compound & space group & case & observed & functional & remark & result \\
\hline
Ti2Zn2In & Cmmm & - & - & DFT (r2SCAN) & - & shear modulus 69 GPa; Young's modulus 168 GPa \\
KZrS$_2$F & Pnma & - & - & r2SCAN+rVV10 & - & density 2.97 g/cm³; energy above competing phases 174 meV/atom; cohesive energy 5.01 eV/atom \\
BaSr$_2$O$_3$ & Immm & - & - & DFT (r2SCAN) & - & volume 18.5 Å³/atom \\
ThAu2Cd & Fm-3m & (211) surface & - & DFT (r2SCAN) & - & work function 3.60 eV \\
Sr$_3$MgSb$_2$O$_9$ & P$\bar{3}$m1 & - & - & diffusion Monte Carlo on cohesion (with LDA's fixed nodes) & - & cohesive energy by diffusion Monte Carlo 5.07 eV per atom \\
CdAlSbS & R3m & - & - & r2SCAN+rVV10 & - & density 4.51 g/cm³; energy above competing phases 36 meV/atom; cohesive energy 3.29 eV/atom \\
Cu2MgO3 & Pmmn & compare: mixture & volume = 9.94 Å³/atom (diffraction) & RPBE & - & volume in RPBE 10.96 Å³ per atom; formation energy in RPBE -1.101 eV per atom; largest moment on an atom in RPBE 0.40 μB \\
InGeTe$_3$ & R$\bar{3}$ & - & - & hybrid DFT (HSE06) & - & calculated least direct gap 1.28 eV; calculated band gap with spin-orbit coupling 0.95 eV \\
AlGeTe & R$\bar{3}$m & - & - & r2SCAN+rVV10 & - & bulk modulus 32 GPa \\
Sc$_3$SnB & Pm$\bar{3}$m & - & - & the RPA on formation and cohesion (on r2SCAN's orbitals) & from white Sn & formation energy by the RPA -0.67 eV per atom \\
Gd3YO6 & Ia-3 & - & - & hybrid DFT (HSE06) & - & calculated band gap 5.29 eV \\
(111) Fe$_5$B$_6$ surface & Cmmm & - & - & DFT (r2SCAN) & - & surface energy 1.88 J/m2 \\